* tetragonal FrHgLiS2 (space group I-4m2), V_Li^× center, 25-atom supercell, referenced to the pure elements: DFT (r2SCAN) formation energy 3.2 eV
* tetragonal Ir2SbSnSr(100) surface (space group P4/nmm), slab thickness = 4.4 Å: DFT-PBEsol near-Fermi-level density of states (DOS, window half-width ≈ 0.2 eV) 0.544 states/eV per atom
* Nd2O2S (space group P-3m1): DFT (r2SCAN) (remark: doubtful: the cell isn't fully relaxed) mean atomic volume 18 A^3/atom; vs lab value: volume = 18.31 Å³/atom (diffraction)
* tetragonal O8PVY2 (space group I-4m2), S_O center (next to 1 P), 1 out of 24: hybrid DFT (HSE06) calculated width of the largest electronic gap close to E_F 3.785 eV, calculated E_LUMO − E_HOMO 3.785 eV
* orthorhombic AgW5(010) surface (space group Cmmm), slab thickness = 13.9 Å: WC (remark: doubtful: it includes the strain energy of another functional's geometry) γ_surf 4.5 J/m^2
* tetragonal BaPRu(100) surface (space group P4/nmm), slab thickness = 6.0 Å: DFT (LDA) (remark: doubtful: it includes the strain energy of another functional's geometry) γ_surf 1.1 J/m^2
* trigonal Ag8AuIn3 (space group P3m1), Cd_Ag center (site 7 of 8), 1 out of 32: DFT-PBEsol (remark: doubtful) substitution energy E_sub -0.1 eV
* Ag2CuPS4 (space group I-4), (100) surface, 5.5 Å film: DFT-PBEsol ionisation energy 5.5 eV
* monoclinic As2Zn, Ga_Zn center (site 1 of 2), 1 out of 16: DFT-PBEsol (remark: doubtful) substitution energy E_sub 0.2 eV
* tetragonal Al2Ni3Zn(110) surface (space group P4/mmm), slab thickness = 4.1 Å: HISS (remark: doubtful) workfunction 4.6 eV
* Ag3SiTe4 (space group I-42m), (100) surface, 6.2 Å film: DFT-PBEsol workfunction 4.8 eV
* rhombohedral Pb3Se2Sn2Te3(11-20) surface (space group R3m), slab thickness = 4.4 Å: hybrid DFT (HSE06) calculated band-gap energy 1.7 eV
* orthorhombic BiHfInZr3 (space group Amm2): SevenNet-0 (machine-learned potential) Hf4InBi–Zr4InBi mixing energy (Cmmm endmembers as reference) -2.004 meV/atom
* tetragonal AgMgRbTe2(100) surface (space group I-4m2), slab thickness = 6.7 Å: DFT-PBEsol ionisation energy 3.6 eV
* orthorhombic MoTa3(001) surface (space group Imma), slab thickness = 9.2 Å: DFT (r2SCAN) (remark: doubtful) near-Fermi-level density of states (DOS, window half-width ≈ 0.2 eV) 1.112 states/eV per atom
* cubic BaPo4Sr3 (space group Pm-3m): PET-MAD-S 1.6 (machine-learned potential) isotropic aggregate V_S 1.730 km s⁻¹, Θ_D (elastic) 165.7 K